Simulation summary

compound	symmetry	case	functional	remark	result	expt.
monoclinic indium digermanate	-	point defect N_O (site 3 of 3), 1 out of 21	PBEsol	-	calculated maximum gap around the Fermi energy 1.077 eV; calculated energy of the lowest unoccupied state relative to the highest occupied state 1.077 eV	undoped In2Ge2O7 (C2/m): band gap = 4.43 eV
Sc2In2AlGaN6	Pmm2	point defect Cd_In (site 2 of 2), 1 out of 4	PBE	-	ΔE_sub 1.55 eV	-
indium mononitride (InN)	-	-	r2SCAN	-	volume 15.6 Å³/atom	volume = 15.39 Å³/atom (diffraction)
rhombohedral elemental phosphorus	-	-	LDA	-	volume 14.9 Å³/atom	P (Cmce): volume = 19.03 Å³/atom (293 K, diffraction)
HfZrS4	I-4m2	(100) surface, 7.6 Å film	PBEsol	-	calculated energy gap 0.73 eV	-
BiSb3Te6	Cm	neutral Te vacancy (site 3 of 6), 30-atom cell	PBEsol+D3	-	calculated maximum gap around the Fermi energy 0.209 eV; calculated energy of the lowest unoccupied state relative to the highest occupied state 0.209 eV	undoped BiSb3Te6 (alloy, R-3m): band gap = 0.17 eV (FTIR absorption edge)
V2AlC MAX phase	P63/mmc	-	PBE	-	DOS near E_F (about ±0.4 eV) 0.574 states/eV per atom	-
hafnium zirconate (HfZrO4)	Pc	(010)-oriented surface, 15.1 Å thick film	PBE	-	E_vac − E_VBM 7.04 eV	-
In2Ga2TeSe3	-	sheet	PBEsol	-	formation energy from the elements -0.43 eV per atom	-
LiBi(110) surface	P4/mmm	7.1 Å thick film	PET-MAD-S 1.6 (machine-learned potential)	-	surface energy 0.45 J/m²	-
alpha-molybdenum monoboride(110) surface	-	5.5 Å thick film	PBE	-	DOS near E_F (about ±0.4 eV) 0.566 states/eV per atom	-
AlTaO4	Cmmm	-	SevenNet-0 (machine-learned potential)	-	volume 10.6 Å³/atom	AlTaO4 (C2/m): volume = 11.73 Å³/atom (diffraction)
silver(I) nitrite (AgNO2)	Imm2	2D slab, N = 2 layers	rev-vdW-DF2	-	E_vac − E_VBM 6.72 eV	-
Sb2Se3	-	sheet	PBEsol	-	average distance from each atom to its closest neighbor 2.629 Å; vertical height h between the lowest and highest atoms 6.959 Å; a 3.926 Å; unit cell dimension b 14.15 Å; mean nearest-neighbor distance d_NN(Se) 2.635 Å	-
calcium dichloride (CaCl2)	Fm-3m	(110)-oriented surface, 9.4 Å thick film	MACE-MPA-0 (machine-learned potential)	-	surface energy 0.20 J/m²	-
Al3As2Sb	P3m1	neutral Al-on-As antisite (site 4 of 4), 36-atom cell, from the pure elements	PET-OMat-S (machine-learned potential)	-	defect formation enthalpy ΔH_f 3.17 eV	-
GaAl4P5(11-20) surface	R3m	3.9 Å thick film	SCAN	-	E_vac − E_VBM 6.23 eV	-
Zr2GeSi3N8	R-3m	-	revPBE	-	directional harmonic mean hole mass ⟨1/m_h*⟩⁻¹ 1.094 m₀; ΔE_mix vs. R-3m Ge3Si3N8 and R-3m Zr3Si3N8 40.21 meV/atom	-
KH2P	P2_1/m	-	MACE-MPA-0+D3(BJ) (machine-learned potential)	-	formation energy from the elements -0.35 eV per atom	-
TaWS3Te	P3m1	neutral point defect V_W, 24 atoms/cell	r2SCAN+D3(BJ)	-	avg. 1NN radial relaxation around the defect (+ outward, − inward) -0.096 Å; greatest distance moved by any host atom 0.302 Å	-
S-MgCuAl2(001) surface	-	10.6 Å thick film	LDA	-	electron work function 4.36 eV	-
TiMoFe2	P4/mmm	-	PBE	-	a 2.956 Å; c 6.091 Å; mass density 7.974 g/cm3; average distance from each atom to its closest neighbor 2.580 Å; shortest interatomic distance d_min 2.575 Å	-
VW2Si4Ge2	Cm	-	r2SCAN	-	DOS near E_F (about ±0.4 eV) 0.279 states/eV per atom; ΔE_mix vs. C2/m VW2Si6 and C2/m VW2Ge6 28.26 meV/atom	-
L11 NiCu	-	-	AM05	-	DOS near E_F (about ±0.2 eV) 0.935 states/eV per atom; mean magnitude of the group velocity on the Fermi surface 3.253 10⁵ m/s	-
Bi2SbTe3	P3m1	-	PBE+D3(BJ)	-	a 4.381 Å; c 23.61 Å	-
Mn2CoO3(001) surface	Immm	8.9 Å thick film	PET-OMat-S (machine-learned potential)	-	surface energy 1.19 J/m²	-
CsK3Hg4Sb4	P2/m	point defect In_Hg (site 1 of 2), dopant: In, 25%	PBEsol	-	calculated energy of the lowest unoccupied state relative to the highest occupied state 0.000 eV	-
C40 tantalum disilicide(0001) surface	-	8.7 Å thick film	PBEsol	-	surface energy 2.59 J/m²	-
CdHgSSe	R3m	-	HSE03	-	calculated maximum gap around the Fermi energy 0.625 eV; calculated energy of the lowest unoccupied state relative to the highest occupied state 0.625 eV	-
CdHg4Se4Te(010) surface	Imm2	6.7 Å thick film	PBE+D3(BJ)	doubtful: it includes the strain energy of another functional's geometry	surface energy 0.34 J/m²	-
antifluorite dilithium selenide(111) surface	-	13.7 Å thick film	SCAN	-	E_vac − E_VBM 4.77 eV	-
Mg5Pb(10-10) surface	P-62m	19.3 Å thick film	LDA	-	calculated energy gap 0.00 eV	-